Calculated properties

ordered Cd0.5Zn0.5O (P3m1), biaxially strained by +1.2% in the (0001) plane; PBE (remark: doubtful: the gap is so narrow that the bands may be crossed or inverted); calculated band gap: 0.1 eV
InSbSe2Te (R3m); PBE+D3(BJ); mean atomic volume: 27 Å³ per atom
LiNiSSe (P3m1); PET-OMat-S (machine-learned potential); bulk modulus: 60 GPa
TiO2(B) (C2/m); r2SCAN; calculated band gap: 3.1 eV; vs expt.: band gap = 3.0 eV (TiO2 (B), n-type)
ordered W0.5Mo0.5Se2 (P-6m2), biaxially strained by -1% in the (0001) plane; rev-vdW-DF2; ε⊥ (normal to the (0001) plane): 0.464 %
ordered ZnS0.5Se0.5 (P3m1); PBEsol; electron effective mass m*: 0.13 m0
β-Si3N4, biaxially strained by +0.8% in the (11-20) plane; GFN1-xTB (tight binding); strain energy: 1.554 meV per atom; average in-plane stress (tensile positive): 2.728 GPa
Pt; GFN1-xTB (tight binding); mean atomic volume: 17 Å³ per atom; vs expt.: volume = 15.09 Å³/atom (diffraction)
AuNiPdSn (P3m1), -2% biaxial strain in the (11-20) plane; PET-OMat-S (machine-learned potential); strain energy: 4.744 meV per atom; average in-plane stress (tensile positive): -2.181 GPa
ordered Hf0.25Ti0.75O2 (C2/m), biaxially strained by +3.6% in the (001) plane; PBEsol; strain energy: 27.74 meV per atom; average in-plane stress (tensile positive): 11.43 GPa
SiO2 (P6322), biaxially strained by +2.4% in the (0001) plane; Tersoff (force field); strain energy: 7.272 meV per atom; average in-plane stress (tensile positive): 3.007 GPa
Ti2WMoTe8 (P-6m2), +1.6% strain along [1-100], no Poisson relaxation; rev-vdW-DF2; average nearest-neighbour interatomic distance: 2.767 Å; d_min(Ti–first shell): 2.774 Å; maximum distance from Ti to its first-shell neighbors: 2.777 Å